DFT results

GGA-PBEsol gives MnCoNiGe in #216 a crystallographic density D<sub>x</sub> of 8.84 g cm⁻³ and a density of states at the Fermi level of 1.00 per eV per atom.

r²SCANh predicts that Li5YO4 in C2/m has a V/N of 10 Å3/atom.

r²SCAN gives ScTiCu2 in Fm-3m a crystallographic density D<sub>x</sub> of 5.80 g cm⁻³, a cohesive energy of 4.25 eV/atom and a density of states at the Fermi level of 0.611 per eV per atom.

r²SCAN+U gives KLiMnO3 in C2/m a V/N of 13 Å3/atom.

r²SCAN+rVV10 gives KTaS<sub>5</sub> in #20 a V/N of 25 Å3/atom. In the lab, KTaS5 (P21/c) shows a volume of 23.05 Å³/atom (diffraction).

r²SCAN+rVV10 predicts that ZnCo<sub>4</sub>S<sub>5</sub> in #160 has a crystallographic density D<sub>x</sub> of 4.24 g cm⁻³, a decomposition energy (negative if stable) of 28 meV per atom and a cohesive energy of 4.27 eV/atom.

r²SCAN gives TlCa<sub>2</sub>SbTe<sub>4</sub> in #65 a crystallographic density D<sub>x</sub> of 5.71 g cm⁻³, a decomposition energy (negative if stable) of 12 meV per atom and a cohesive energy of 3.31 eV/atom.

r²SCAN+U predicts that Li<sub>3</sub>Ni<sub>5</sub>O<sub>10</sub> in #12 has a computed E<sub>g</sub>^dir of 0.92 eV.

r²SCAN gives VCo5Pt2 in Amm2 a crystallographic density D<sub>x</sub> of 12.48 g cm⁻³, a decomposition energy (negative if stable) of 35 meV per atom, a cohesive energy of 5.15 eV/atom and a density of states at the Fermi level of 0.46 per eV per atom.

r²SCAN predicts that Cu3Au-type HfRh<sub>3</sub> has a crystallographic density D<sub>x</sub> of 13.47 g cm⁻³, a decomposition energy (negative if stable) of -94 meV per atom, a cohesive energy of 6.45 eV/atom and a density of states at the Fermi level of 0.80 per eV per atom.

r²SCAN predicts that LiSrAs in #194 has a magnetic moment of 0.0 μ_B/atom.

r²SCAN gives LiRuF<sub>6</sub> in #148 a V/N of 12 Å3/atom.

HSE predicts that palladium(II) nitrate (Pd(NO<sub>3</sub>)<sub>2</sub>) in #14 has a computed E<sub>g</sub>^dir of 3.54 eV.

r²SCANh gives silver copper sulfide (AgCuS) in #63 a computed E<sub>g</sub>^dir of 1.03 eV, a crystallographic density D<sub>x</sub> of 6.10 g cm⁻³ and a decomposition energy (negative if stable) of -12 meV per atom. In experiments on it, the density is 6.26 g/cm³ (stromeyerite, calculated from X-ray cell). In experiments on AgCuS (room-temperature orthorhombic (beta), Cmc21), the band gap is 1.25 eV (powder, 300 K, diffuse reflectance).

r²SCAN+U predicts that Li<sub>2</sub>CrF<sub>4</sub> in #12 has a formation enthalpy of -2.9 eV/atom.

r²SCAN+rVV10 gives RbKBiAs in P212121 a formation enthalpy of -0.5 eV/atom.

r²SCAN+U predicts that NiCoFeO<sub>4</sub> in #74 has a magnetic moment of 0.4 μ_B/atom.

r²SCAN predicts that V<sub>2</sub>O(PO<sub>4</sub>) in #2 has a formation enthalpy of -2.5 eV/atom.

PBE0 predicts that Ca<sub>2</sub>AgCdO<sub>4</sub> in #12 has a formation enthalpy of -1.7 eV/atom.

r²SCAN predicts that AgTaS<sub>3</sub> in #63 has a shear modulus μ of 39 GPa and a modulus of elasticity in tension of 102 GPa.

r²SCAN gives MnPd<sub>7</sub> in #225 a computed bandgap of 0.0 eV.

r²SCAN predicts that CrO4Ru in Cmmm, no. 65 has a formation enthalpy of -1.7 eV/atom.

r²SCAN gives LaNb<sub>3</sub>O<sub>6</sub> in #8 a formation enthalpy of -3.0 eV/atom.

GGA-PBE predicts that CrMn in #221 has a magnetic moment of 0.2 μ_B/atom.